DFT results

compound & symmetry & system & functional & remark & result & experimental value \\
\hline
InGa$_3$P$_4$ & #115 & - & GW (G0W0@PBEsol) & - & calculated energy band gap 2.0 eV & - \\
PbHgTe$_2$ & #156 & - & rVV10 & - & volume per atom 42 Å3/atom & - \\
rock salt scandium phosphide & - & - & DFT-PBEsol & - & D(E) averaged from about 0.2 eV below to about 0.2 eV above E$_F$ 0.133 states/eV per atom; VRH shear modulus G 66.67 GPa; E$_{VRH}$ 165.1 GPa; elastic constant C$_{11}$ 244.1 GPa; elastic constant C$_{12}$ 35.40 GPa; elastic constant C$_{44}$ 49.01 GPa & - \\
Be$_2$Ge & #225 & +2.25% biaxial strain in the (110) plane & DFT-PBEsol & - & lowest ω$_{opt}$(Γ) (< 0 if imaginary) 331.5 cm⁻¹ & - \\
HfSiP$_2$Cl$_2$ & #6 & at 0.5 GPa & DFT (LDA) & - & D(E) averaged from about 0.2 eV below to about 0.2 eV above E$_F$ 0.134 states/eV per atom & - \\
MnFePdNi$_5$ & #123 & -0.75% biaxial strain in the (001) plane & PET-OMat-S (machine-learned potential) & - & elastic strain energy 0.822 meV/atom; mean in-plane stress σ$_∥$ (positive = tensile) -1.506 GPa & - \\
HfSn3O8 & P2 & on the lattice of HfTi3O8 & DFT-PBE & - & ε(0) 20 & - \\
Ti3Al5 & Pmmm & +3% biaxial strain in the (001) plane & DFT-r2SCAN & - & cell parameter a 4.018 angstrom; b-axis length 4.141 angstrom; lattice parameter c 7.899 angstrom; density 3.519 g cm⁻³; mean nearest-neighbour (NN) spacing 2.769 angstrom; smallest first-neighbour distance of titanium 2.741 angstrom & - \\
β-cristobalite silica & #227 & +2.4% uniaxial strain along [001] & DFT-PBE & - & calculated E$_g$^dir 5.826 eV & unstrained SiO2 (P42/mnm): optical gap 8.75 eV (single crystal, 290 K, optical absorption threshold) \\
SnSi5 & P21/m & +1% biaxial strain in the (001) plane & r²SCAN+rVV10 & - & average electron effective mass 0.30 m₀ & - \\
CoNi$_2$Si$_6$ & #164 & -0.5% biaxial strain in the (0001) plane & DFT-PBE & - & D(E) averaged from about 0.2 eV below to about 0.2 eV above E$_F$ 0.197 states/eV per atom; elastic strain energy 0.739 meV/atom; mean in-plane stress σ$_∥$ (positive = tensile) -1.703 GPa & - \\
GaAlBN$_3$ & #156 & - & DFT-PBE & - & calculated E$_g$^dir 2.991 eV & - \\
Na$_2$TaNbO$_6$ & #225 & +1% uniaxial strain along [110] & DFT-r2SCAN & doubtful & harmonic mean of the directional hole effective masses 1.591 m₀ & - \\
WVSe$_4$ & #187 & on the lattice of WMoSe4 & DFT-r2SCAN & - & magnetization M 0.2 μB/atom & - \\
HgZn2O3 & R3 & - & DFT (LDA) & - & calculated energy band gap 0.0 eV & - \\
VAl$_3$O$_6$ & #146 & -2% biaxial strain in the (0001) plane & DFT-PBEsol & - & largest atomic spin magnetic moment 1.813 μB & - \\